DFT results

PtTi (#123) by DFT-PBEsol => theoretical density 13.16 g/cc, nearest-neighbor distance averaged over all atoms 2.733 Å, lattice parameter a 3.343 Å, c 2.741 Å, mean Ti-site bond distance (CN = 10) 2.735 Å
paraelectric lithium tantalate, under an applied pressure of 4 GPa by r2SCAN+rVV10+SOC => cell volume per atom 10.3 Å^3/atom [experiment: LiTaO3 (R3c) at ambient pressure: volume = 10.57 Å³/atom (293 K, diffraction)]